Calculated properties

Calculations on ZnSn2O5 (C2/c) with rigid-ion Morse (force field) (remark: without LO-TO splitting) yield a highest phonon wavenumber at q = 0 (without LO–TO splitting) of 860 cm⁻¹.

With r2SCAN, we obtain for Pb₂NiCoCa (P4₂/mmc) a magnetic moment per atom of 0.31 Bohr magnetons per atom.

With HSE06, we obtain for MoMgO₄ (I4₁/a) a cell volume per atom of 10.9 Å³ per atom. Experiment gives MoMgO4 (C2/m) a volume of 13.23 Å³/atom (293 K, diffraction).

Calculations on Zn₂CoY₃ (P4/mmm) with PBEsol+SOC yield a largest on-site spin moment of 0.730 μB and a largest orbital moment magnitude on any atom of 0.054 μB.

Calculations on AuPtCu₇ (Imm2) with PBEsol yield a cell volume per atom of 12.5 Å³ per atom.

With MACE-MPA-0 (machine-learned potential), we obtain for 2H-GaCuO₂ (+1% uniaxial deformation along [0001]) a total energy per atom referenced to zero strain of 1.211 meV/atom and an axial stress under uniaxial loading (tensile positive) of 3.381 GPa.

Calculations on BiEuLi (P6₃/mmc) (at the lattice parameters of LiBaBi) with r2SCAN+SOC yield a largest on-site spin moment of 6.594 μB and a largest orbital moment magnitude on any atom of 0.081 μB.

With PBEsol, we obtain for V₂CdO₆ (P3̄1m) a cell volume per atom of 11.1 Å³ per atom. In the lab, V2CdO6 (C2/m) shows a volume of 12.01 Å³/atom (diffraction).